First-principles data

tetragonal Co₄PtNi₄ (space group I4/mmm) by PBEsol → net moment 1.05 μB per atom
OsCl2F6 (space group R-3) by r2SCAN+D3(BJ) → spin polarisation near the Fermi level 99.94 %, largest spin moment on one atom 1.804 μB
orthorhombic BaCaCdP₂ (space group Cmc2₁) by PET-OMat-S (machine-learned potential) → bulk modulus 44 GPa
BaAgN (space group C2/c) by HSE06 → calculated band gap 1.16 eV
rhombohedral Ge₄P₅N₃ (space group R3) by HSE06 (remark: doubtful: it includes the strain energy of another functional's geometry) → energy of formation 0.32 eV per atom
beta-MoSi2 (space group P6222), +3% uniaxial strain along [0001] by HSE06 → lattice constant a 4.539 Å, lattice constant c 6.744 Å, density 6.299 g/cm³, mean distance to the nearest neighbour 2.589 Å, shortest distance from Mo to its first shell of neighbours 2.607 Å, longest distance from Mo to its first shell of neighbours 2.640 Å [expt.: unstrained MoSi2 (C40, hexagonal, P6222): density 6.29 g/cm³ (X-ray); unstrained MoSi2 (P6222): a = 4.602, c = 6.57 Å (powder XRD)]
orthorhombic Mn₅Co₆Ge (space group Immm), -2% uniaxial deformation along [001] by PBEsol → net moment 1.74 μB per atom
cubic Laves phase UAl₂ by HSE06 (remark: doubtful) → energy of formation -0.36 eV per atom [expt.: formation enthalpy -23.6 kcal/mol (298 K)]
orthorhombic I (space group Cmce) by vdW-DF-cx → volume 38.7 Å³ per atom [expt.: volume 42.63 Å³/atom (diffraction)]
rhombohedral CoAgAl₆ (space group R-3) by PBEsol → density of states within about 0.2 eV of the Fermi level 0.411 states/eV per atom
Hf3CrSe8 (space group P-3m1) by HSE06 → net moment 0.25 μB per atom
monoclinic BiO₂ (space group C2/c), -3% biaxial strain parallel to (100) by PBEsol (remark: doubtful) → hole mass (harmonic mean over directions) 1.292 m_e
triclinic C₆H₁₀Cl₄N₄Pt (space group P-1), pressure: 2 GPa by PET-OMat-S+D3(BJ) (machine-learned potential) → volume 11.0 Å³ per atom [expt.: C6H10Cl4N4Pt (P-1) at ambient pressure: volume 12.77 Å³/atom (293 K, diffraction)]
tetragonal BaCoS2 (space group P4/nmm) by PET-OMat-S (machine-learned potential) → energy of formation -1.14 eV per atom
MoNi4Pd2Zn (space group P-4m2) by MACE-MPA-0 (machine-learned potential) → elastic constant C44 95.29 GPa, Poisson's ratio (Hill average) 0.307, longitudinal speed of sound in a polycrystal 5.358 km/s, transverse speed of sound in a polycrystal 2.826 km/s, elastic Debye temperature 401.2 K
orthorhombic CdPbAs₂ (space group Amm2) by PBEsol → density of states within about 0.4 eV of the Fermi level 0.262 states/eV per atom